Within HSE06@PBE, wurtzite MgO (+4.5% shear deformation between [11-20] and [1-100]) is found to have a calculated smallest direct gap of 5.064 eV. As measured, unstrained MgO (Fm-3m) has a band gap of 7.7 eV (direct, optical). InAlN2 in P3m1 (+3% biaxial strain in the (0001) plane) was studied in HSE06@PBE, where its calculated smallest direct gap equals 1.791 eV. Measurements on Al0.5In0.5N (alloy, wurtzite, P63mc) find an optical gap of 2.56 eV (film, sputtered on sapphire, degenerate n-type 10^20-10^21 cm-3, Burstein-Moss shifted). Within HSE06 hybrid DFT, Sn3GeS8 in P2/m (on the lattice of Sn3GeSe8) is found to have a calculated smallest direct gap of 1.533 eV. Within DFT (PBEsol), In2AlAs3 in I-4m2 (-3.6% (110) biaxial strain) (remark: doubtful: the gap is so narrow that the bands may be crossed or inverted) is found to have a calculated smallest direct gap of 0.078 eV. Within GW (G0W0 from PBEsol), 2H-SnS2 is found to have a calculated smallest direct gap of 2.453 eV. In experiments on SnS2 (P-3m1), the smallest direct gap is 2.88 eV (CdI2 type, single crystal, forbidden direct transitions, optical absorption). Zn2NBr in P3m1 (same cell size and shape as Zn2NI) was studied in HSE06 hybrid DFT, where its calculated smallest direct gap equals 1.210 eV. Experimentally, unstrained Zn2NBr (Pna21) has a band gap of 3.28 eV. Within HSE06 hybrid DFT, SnS in Pnma (-2.4% (010) biaxial strain) is found to have a calculated smallest direct gap of 1.088 eV. Measurements on unstrained SnS (orthorhombic, Pnma) find a smallest direct gap of 1.3 eV (approximate). Within PBE0@PBE, TlLuO2 in R-3m is found to have a calculated smallest direct gap of 3.126 eV. B1 NaBr was studied in GW (G0W0 from PBE), where its calculated smallest direct gap equals 6.685 eV. In the lab, it shows a band gap of 7.1 eV. SiC3 in P-4m2 was studied in DFT-LDA, where its calculated smallest direct gap equals 1.697 eV. 4H-SiC (under 8 GPa pressure) was studied in PBE0@PBE, where its calculated smallest direct gap equals 5.077 eV. Experimentally, SiC (3C, F-43m) at ambient pressure has a smallest direct gap of 6.0 eV (298 K). Cd4HfSnO8 in P2/m was studied in HSE06@PBE, where its calculated smallest direct gap equals 2.209 eV. Cd3In2SiO8 in Cm (-2% (100) biaxial strain) was studied in DFT (PBE), where its calculated smallest direct gap equals 0.713 eV. InAl2As3 in P3m1 was studied in r2SCAN meta-GGA, where its calculated smallest direct gap equals 1.403 eV. Within HSE06+D3(BJ)-ATM, K6Si2O7 in P2_1/c ([010] axis strained uniaxially by +2.4%) is found to have a calculated smallest direct gap of 5.232 eV. HfZrO4 in Pc (-0.5% biaxial strain in the (001) plane) was studied in rVV10, where its calculated smallest direct gap equals 4.166 eV. Within GLLB-SC, CdPbO2 in P4mm (under 6 GPa pressure) is found to have a calculated smallest direct gap of 2.779 eV. Within SCAN, Li2BaTa2O7 in I4/mmm (+1.5% uniaxial strain along [110], other dimensions held) is found to have a calculated smallest direct gap of 2.929 eV. ordered Zr0.5Ti0.5Se2 in P-4m2 was studied in SCAN, where its calculated smallest direct gap equals 0.333 eV. cubic BaTiO3 in Pm-3m (-1.5% (110) biaxial strain) was studied in GW (G0W0 from PBE), where its calculated smallest direct gap equals 3.071 eV. Experiment gives unstrained BaTiO3 (Pm-3m) a band gap of 3.41 eV (thermal gap from high-temperature equilibrium conductivity (above 600 C), conductivity minimum vs PO2). ordered In0.5Ga0.5P0.5As0.5 in R3m (+1.2% (0001) biaxial strain) was studied in DFT (PBE) (remark: doubtful: the gap is so narrow that the bands may be crossed or inverted), where its calculated smallest direct gap equals 0.080 eV. Within HSE06@PBE, KLaSn2O6 in P4/mmm (under 10 GPa pressure) is found to have a calculated smallest direct gap of 4.120 eV. Within HSE06@PBE, ordered MgSe0.25Te0.75 in P3m1 (-0.5% (0001) biaxial strain) is found to have a calculated smallest direct gap of 2.692 eV. ordered In0.4Ga0.6P0.4As0.6 in Imm2 ([001] axis strained uniaxially by -3%) was studied in DFT-LDA, where its calculated smallest direct gap equals 0.222 eV.